sulvanite (VCu3S4) by hybrid DFT (HSE06) => theoretical band gap 2.05 eV; vs experiment: optical gap 1.3 eV (at an unstated temperature, by infrared absorption)
Ni6AgAl2 (Fmmm) by DFT (PBEsol) => density of states within about 0.2 eV of the Fermi level 0.844 states/eV per atom